[HSE06] sodium yttrium scandium selenide (Na2YScSe4) in P2/m, neutral Sc vacancy, supercell of 32 atoms: calculated largest gap near EF = 2.140 eV, calculated electronic gap between occupied and empty levels = 0.000 eV, maximum local spin moment = 0.289 Bohr magnetons
[PBEsol] α-uranium oxytetrafluoride: a-axis length = 13.33 Å, c-axis length = 5.793 Å [expt.: a = 13.095, c = 5.658 Å (diffraction)]
[sX-LDA] tetragonal tungsten(VI) oxide in P4/nmm, Se substituting for W, 1 out of 8: calculated largest gap near EF = 2.287 eV, calculated electronic gap between occupied and empty levels = 2.287 eV [expt.: WO3 (P21/c): band gap = 2.8 eV (n-type)]
[PBEsol] SnGeTe2 in Cm, (010) surface, 4.3 Å film: CBM depth below vacuum = 3.95 eV
[HISS] lanthanum iron aluminum silicide (La3FeAl3Si2) in P-62m, (10-10) surface, 6.1 Å thick: N(E) within ~0.2 eV of EF = 0.247 states/eV per atom, spin polarization near the Fermi level = -0.76 %, maximum local spin moment = 2.841 Bohr magnetons
[LDA] Ca-Mg-Pd compound CaMg4Pd2 in P42/mnm: N(E) within ~0.4 eV of EF = 0.432 states/eV per atom
[r²SCAN+SOC] HfZr7C4N in R3m (remark: doubtful: it includes the strain energy of another functional's geometry): ΔEf = -1.04 eV per atom
[MS0] yttrium ruthenium phosphide (YRu6P4) in P-6m2, neutral P-on-Ru antisite (11-fold site), 33-atom cell, μi = μi(pure element) (remark: doubtful: it includes the strain energy of another functional's geometry): defect formation energy = 2.09 eV
[PBEsol] InGaAl2P4 in I-42m, Ge substituting for Al, 1 in 16: substitution energy E_sub = 1.97 eV
[r²SCAN+SOC] ordered W0.625Mo0.375 (110) in P4/mmm, 6.7 Å thick (remark: doubtful: it includes the strain energy of another functional's geometry): specific surface energy = 3.44 J/m²
[PBEsol] Ga3N2P in I-4m2, neutral Ga vacancy (next to 2 N and 2 P), 30-atom cell, μi = μi(pure element): defect formation energy = 1.98 eV
[HSE06] W3MoSe5Te3 in P1, neutral W vacancy (next to 3 Se and 3 Te), 24-atom cell: calculated largest gap near EF = 0.327 eV, calculated electronic gap between occupied and empty levels = 0.327 eV
[PBEsol] niobium vanadium carbide (Nb4VC5), (110) thin film, ≈9-Å-thick layer, film plane {321} in the underlying cubic frame: N(E) within ~0.2 eV of EF = 0.450 states/eV per atom
[PBEsol] iron chromium selenide (FeCr2Se4) in C2/m, (010) surface, 7.2 Å thick: net magnetic moment μ = 0.86 μB/atom
[WC] Ti2Pd2InBi in I-42d, (110) surface, 8.8 Å film: WF = 3.79 eV
[r2SCAN] LaIrAs2, (11-20) film, about 10 Å thick (on the ordered crystal's own axes), with Y for the outermost La: WF = 4.14 eV
[PBEsol] Ca-Cu-Ga compound Ca2Cu3Ga in P63/mmc: second-order elastic constant C33 = 130.4 GPa, second-order elastic constant C44 = 32.27 GPa, νH = 0.289, longitudinal sound speed in the polycrystalline material = 4.666 km s⁻¹, isotropic aggregate VS = 2.540 km s⁻¹, Debye temperature ΘD from the average sound velocity = 326.7 K
[SevenNet-0 (machine-learned potential)] Sc3Se2S (100) in Immm, 5.6 Å thick: specific surface energy = 0.83 J/m²
[MACE-MPA-0 (machine-learned potential)] Cr-Mn-Co compound CrMn2Co in P4/mmm (remark: without LO-TO splitting): highest-frequency Γ mode without LO–TO splitting = 245 1/cm
[mBEEF] Sc-Ni-Cu compound ScNi2Cu4 in I4/mmm, Lu substituting for Sc, 1 out of 4 (remark: doubtful: it includes the strain energy of another functional's geometry): substitution energy E_sub = -0.05 eV
[optB86b-vdW] D019 Fe3Ge: N(E) within ~0.4 eV of EF = 0.883 states/eV per atom, spin polarization near the Fermi level = -23.82 %, maximum local spin moment = 2.053 Bohr magnetons [expt.: ordered moment = 2 μB (hexagonal kagome, Mn3Sn type, for Fe)]
[HSE06] Cs2PbF6 in P-3m1, (11-20) surface, 6.4 Å film: ionisation energy = 9.14 eV
[r²SCAN+rVV10] Zr3O in P6322: N(E) within ~0.4 eV of EF = 0.629 states/eV per atom
[optB86b-vdW] Sn2HgBi2 in P-1: N(E) within ~0.2 eV of EF = 0.479 states/eV per atom
[r2SCAN] Sc-V-Fe compound ScVFe2 in P4/mmm, (110) surface, 4.1 Å thick (remark: doubtful): net magnetic moment μ = 0.38 μB/atom
[HLE17] tetragonal Cu3AsS4, Sn substituting for As, 1 out of 4: N(E) within ~0.4 eV of EF = 0.369 states/eV per atom
[r2SCAN] Hg3Zn3S4Se2 in Pmm2, Cu substituting for Zn (site 3 of 3), 1 in 6: substitution energy E_sub = 1.70 eV
[HSE06+D3] Zr4I8BrCl3 in Cm: E_mix (ref. ZrI2Cl and ZrI2Br, both Amm2) = 0.097 meV/atom
[r2SCAN] CoPTe in Pca21: calculated lowest direct bandgap = 0.796 eV
[r2SCAN] Mg-Y-Ag compound Mg4YAg in Pmma: calculated band gap = 0.00 eV
[r2SCAN] HgZn2Se2Te (11-20) in P3m1, 8.4 Å thick: ionisation energy = 5.69 eV
[PET-OMAD-S (machine-learned potential)] Mg2HfZn3 in P4/mmm: second-order elastic constant C44 = 65.35 GPa, νH = 0.262, longitudinal sound speed in the polycrystalline material = 4.223 km s⁻¹, isotropic aggregate VS = 2.398 km s⁻¹, Debye temperature ΘD from the average sound velocity = 308.4 K